DFT results

Compound, Symmetry, Functional, Result, expt.
NaSrCd2GeBi, P-3m1, r2SCAN+rVV10, shear modulus 27 GPa; Young's modulus 67 GPa, -
CuSiO3, P-1, r2SCAN+U, calculated least direct gap 2.31 eV, "CuSiO3 (dehydrated dioptase, R-3): band gap = 3.52 eV (powder, 300 K, UV-VIS reflectance)"